First-principles data

According to DFT (PBE), ScPdZnAl (space group F-43m, no. 216) has a volume of 16 Å³ per atom. At the DFT-LDA level, PbSn3O4 (space group Pmm2) shows a volume of 17 Å³ per atom. According to PET-OMat-S (machine-learned potential), rock-salt YN (space group Fm-3m) has a volume of 15 Å³ per atom. In experiments on it, the volume is 14.65 Å³/atom (diffraction). According to r2SCAN meta-GGA, Na2TaSbO6 (space group P21/c) has a volume of 12 Å³ per atom. According to MACE-MPA-0 (machine-learned potential), HfTi3O8 (space group I-42m) has a volume of 11 Å³ per atom. At the GFN1-xTB (tight binding) level, Al2Ga2PAs2Sb (space group Cm) shows a volume of 23 Å³ per atom. At the DFT (PBE) level, In<sub>6</sub>Al<sub>2</sub>Sb<sub>5</sub>As<sub>3</sub> (space group C2, no. 5) shows a volume of 32 Å³ per atom. At the MACE-MPA-0 (machine-learned potential) level, CaCdZn<sub>2</sub>O<sub>4</sub> (space group Amm2, no. 38) shows a volume of 15 Å³ per atom. At the DFT (PBEsol) level, Ba<sub>4</sub>F<sub>4</sub>I<sub>3</sub>Cl (space group I4mm, no. 107) shows a volume of 27 Å³ per atom. According to MACE-MPA-0 (machine-learned potential), Y2Mn2AlSb (space group Amm2) has a volume of 21 Å³ per atom. According to DFT (PBE), Sn<sub>2</sub>Si<sub>3</sub>C<sub>5</sub> (space group P3m1, no. 156) has a volume of 13 Å³ per atom. At the rev-vdW-DF2 level, ScGe2SbSe5 (space group P3m1) shows a volume of 24 Å³ per atom. At the MACE-MPA-0 (machine-learned potential) level, CaSO<sub>3</sub> (calcium sulfite) (space group Pnma, no. 62) shows a volume of 14 Å³ per atom. At the MACE-MPA-0 (machine-learned potential) level, AlInGa6As8 (space group Pm) shows a volume of 24 Å³ per atom. At the SevenNet-0 (machine-learned potential) level, monoclinic AlNbO4 (space group C2/m) shows a volume of 12 Å³ per atom. According to DFT (PBEsol), NiPdGe<sub>2</sub> (space group Pmn2<sub>1</sub>, no. 31) has a volume of 15 Å³ per atom. At the PET-OMat-S (machine-learned potential) level, Pd<sub>2</sub>GeSi (space group Pmn2<sub>1</sub>, no. 31) shows a volume of 16 Å³ per atom. At the DFT (PBE) level, ScTaGa2As2 (space group F222) shows a volume of 17 Å³ per atom. According to PET-OMat-S (machine-learned potential), HfN (hafnium nitride) (space group P6<sub>3</sub>mc, no. 186) has a volume of 15 Å³ per atom. As measured, HfN (Fm-3m) has a volume of 11.53 Å³/atom (diffraction). At the PET-OMat-S (machine-learned potential) level, CaZn<sub>5</sub> (space group P6/mmm, no. 191) shows a volume of 18 Å³ per atom. At the PW91 level, Pd<sub>2</sub>HgTe<sub>3</sub> (space group P-3m1, no. 164) shows a volume of 26 Å³ per atom. At the PET-MAD-S 1.6 (machine-learned potential) level, Y<sub>3</sub>SeS<sub>2</sub> (space group Immm, no. 71) shows a volume of 22 Å³ per atom. At the DFT (PBE) level, CaCu<sub>2</sub>Si<sub>2</sub> (space group I4/mmm, no. 139) shows a volume of 16 Å³ per atom. When CaCu2Si2 (I4/mmm) is measured, the volume is 16.32 Å³/atom (diffraction). At the PET-OMAD-S (machine-learned potential) level, Tl<sub>2</sub>AlInSe<sub>4</sub> (space group I-42m, no. 121) shows a volume of 26 Å³ per atom. At the PET-OMat-S (machine-learned potential) level, GeSi3 (space group Cmcm) shows a volume of 21 Å³ per atom. According to DFT-LDA, wurtzite magnesium telluride has a volume of 33 Å³ per atom. As measured, MgTe (P63mc) has a volume of 32.42 Å³/atom (diffraction). At the DFT (PBEsol) level, HfSnGeSiO8 (space group C2) shows a volume of 19 Å³ per atom. At the DFT (PBEsol) level, Si<sub>2</sub>GeO<sub>6</sub> (space group C222, no. 21) shows a volume of 15 Å³ per atom. According to DFT (PBEsol), Ta<sub>2</sub>CSe (space group Imm2, no. 44) has a volume of 14 Å³ per atom. At the DFT (PBEsol) level, Al<sub>4</sub>AsP<sub>3</sub>O<sub>16</sub> (space group I-4, no. 82) shows a volume of 16 Å³ per atom. At the PET-OMAD-S (machine-learned potential) level, SnGe<sub>2</sub>Si<sub>5</sub> (space group Cm, no. 8) shows a volume of 22 Å³ per atom. At the DFT (PBEsol) level, Nb<sub>4</sub>CN<sub>4</sub> (space group I4/m, no. 87) shows a volume of 11 Å³ per atom.